First-principles data

## MoSi2-type Ti2Pd [I4/mmm], -1.5% biaxial strain in the (110) plane
PET-MAD-S 1.6 (machine-learned potential) results
volume per atom: 16 Å3/atom
measured: unstrained Ti2Pd (I4/mmm): volume 16.00 Å³/atom (diffraction)